Calculated properties

formula	space group	functional	average volume per atom [Å3/atom]	experiment
vanadium gallium tin carbide (V₄GaSnC₂)	P6̄m2	DFT (LDA)	12.0	-
copper indium sulfide (CuInS₂)	R3m	PET-OMat-S (machine-learned potential)	21.7	CuInS2 (I-42d): volume = 21.04 Å³/atom (diffraction)
tantalum hafnium carbide (TaHf₃C₄)	Pm3̄m	MACE-MPA-0 (machine-learned potential)	12.2	-
Sr₄GeSeI₂	P2/m	PBE0	36.9	-